Simulation summary

| formula | space group | case | theory | remark | result | expt. |
|---|---|---|---|---|---|---|
| I2 La2 Rh1 Ru1 | P-3m1, trigonal | - | vdW-DF-cx | - | density 6.58 g/cm³; energy above competing phases 118 meV/atom; states at Fermi level 0.80 per eV per atom | - |
| Br4 Cs2 I2 Sn1 | Imm2, orthorhombic | - | r2SCAN+rVV10 | - | theoretical band gap 0.8 eV | Br4 Cs2 I2 Sn1 (alloy, Fm-3m): band gap = 1.63 eV (film, from diffuse reflectance spectra) |
| Ca2MnO3 | C2/m | - | r2SCAN+U | - | density 3.96 g/cm³; energy above competing phases 23 meV/atom | - |
| NiGeAs | Pmn21 | - | r2SCAN | - | volume 16 Å³ per atom | - |
| K4 Mg1 O12 Te3 | P1, triclinic | - | HSE06 | - | theoretical band gap 3.1 eV | - |
| Ge1 Ni1 Zn1 | Cmce, orthorhombic | - | r2SCAN | - | formation energy -0.1 eV per atom | - |
| Fe1 H6 K2 Li1 | Fm-3m, cubic | - | r2SCAN | - | theoretical least direct gap 1.24 eV | - |
| O2 Se1 | Pmc2_1, orthorhombic | - | r2SCAN+rVV10 | - | density 3.96 g/cm³; energy above competing phases 51 meV/atom; cohesive energy 3.50 eV/atom | O2 Se1 (selenolite, P42/mbc): density = 4.16 g/cm³ (calculated from X-ray cell) |
| F6 Hg1 Li1 Mo1 | P-31c, trigonal | - | r2SCAN+U | - | formation energy -2.5 eV per atom | - |
| Fe1 Se4 Zn3 | P-4m2, tetragonal | transition: Néel | PBE force theorem, mean field | - | mean-field Néel temperature by the force theorem 565 K | - |
| Fe1 Mo1 O7 Ti2 | P-1, triclinic | - | r2SCAN+U | the magnetic order is undecided | largest atomic moment 3.40 μB; magnetisation 0.19 T; lead of parallel spins over the best other order -41 meV per magnetic atom | - |
| Fe1 Li1 O5 S1 | P-1, triclinic | - | r2SCAN | - | formation energy -1.7 eV per atom | - |
| Mg2 N3 Nb1 | Cmcm, orthorhombic | - | DD-r2SCANH with spin-orbit coupling | - | excess of the least direct gap over the band gap by DD-r2SCANH 0.11 eV | - |
| Lu1 Np1 Se4 | P2_1/m, monoclinic | - | r2SCAN+rVV10 | - | largest atomic moment 3.40 μB; size of the spin polarisation at Fermi level 85 % | - |
| Co1 Li5 O4 | C2, monoclinic | - | r2SCAN | - | density 2.83 g/cm³; cohesive energy 4.20 eV/atom | - |
| Bi1 F6 Lu1 | P-6m2, hexagonal | - | r2SCAN | - | density 8.62 g/cm³; energy above competing phases 88 meV/atom; cohesive energy 4.90 eV/atom | - |